First-principles data

Calculations on MgHfNiZn (F-43m) with PET-OMat-S (machine-learned potential) yield a volume of 16.0 Å³/atom.
Calculations on IrCrTa2 (No. 123) (P = 4 GPa) with TASK yield a density of states within about 0.2 eV of the Fermi level of 0.604 states/eV per atom and a mean Fermi velocity of 4.239 10⁵ m/s.
Calculations on ruthenium oxide (No. 205) with vdW-DF yield a density of states within about 0.4 eV of the Fermi level of 0.638 states/eV per atom.
Calculations on YGaO2S (P4mm) (on the lattice of YAlO2S) with HSE06 yield a computed band gap of 3.77 eV.
Calculations on FrNa4Br5 (Immm) with r2SCAN (remark: without LO-TO splitting) yield a highest zone-center phonon of 185 cm-1.
With PBEsol, we obtain for Ga3BN2P2 (P3m1) (remark: without LO-TO splitting) a highest zone-center phonon of 867 cm-1.
Calculations on HfTi2Zn (P4/mmm) with HSE06 yield a lowest optical phonon at the zone centre (negative if imaginary) of 123.3 cm⁻¹.
With r²SCANh, we obtain for Mg2ZnN2 (C2/m) a computed smallest direct gap of 1.707 eV.
Calculations on ZrAl2O5 (No. 63) (-0.5% (001) biaxial strain) with sX-LDA yield a computed band gap of 6.33 eV.
With r2SCAN, we obtain for selenium(VI) oxide (No. 167) a volume of 9.5 Å³/atom. Measurements on SeO3 (P-421c) find a volume of 15.32 Å³/atom (diffraction).
Calculations on Ta2PtPd (Cmmm) with PBEsol yield a lowest optical phonon at the zone centre (negative if imaginary) of 64.75 cm⁻¹.
With LDA, we obtain for In7Al (P-6m2) (remark: doubtful: it includes the strain energy of another functional's geometry) a formation energy of 0.07 eV/atom.
Calculations on Hf2ZrCN2 (No. 44) with SOGGA yield a volume of 11.7 Å³/atom.
Calculations on Sr6ZrSe8 (Fm-3m) with PET-OMAD-S (machine-learned potential) yield a shear modulus (Hill average) of 30.13 GPa, a Young's modulus (Hill average) of 73.08 GPa, an elastic constant C11 of 95.71 GPa, an elastic constant C12 of 15.73 GPa, an elastic constant C44 of 24.90 GPa and a Poisson's ratio (Hill average) of 0.213.
Calculations on RhClI2 (No. 12) with rVV10 yield an electron effective mass of 0.92 m_e.
With r2SCAN, we obtain for AgPdRb2F6 (No. 225) (remark: doubtful: a missing or small moment may come from starting with too little spin, or none) a density of states within about 0.2 eV of the Fermi level of 0.403 states/eV per atom.
Calculations on Pt2TiSe6 (No. 164) (P = 8 GPa) with HSE06+D3(BJ) yield a density of states within about 0.2 eV of the Fermi level of 0.166 states/eV per atom.
With PBEsol, we obtain for K2RbOCl (No. 127) a volume of 27.5 Å³/atom.
Calculations on zinc telluride with PBEsol yield a volume of 27.9 Å³/atom. In the lab, ZnTe (F-43m) shows a volume of 28.08 Å³/atom (diffraction).
Calculations on cadmium(II) sulfate (No. 82) with HSE06 yield a computed smallest direct gap of 5.986 eV.
Calculations on cubic spinel trigermanium tetranitride (-1% uniaxial strain parallel to [001]) with GW (G₀W₀@HSE06) yield a computed smallest direct gap of 3.583 eV.
With r²SCAN+D3(BJ), we obtain for SbO2At (No. 63) a formation energy of -0.96 eV/atom.
Calculations on HfSn2SiO8 (No. 65) with PET-MAD-S 1.6+D3(BJ) (machine-learned potential) yield a bulk modulus of 233 GPa.
With PBEsol, we obtain for AlGaCu4TiSc (No. 123) a formation energy of -0.37 eV/atom.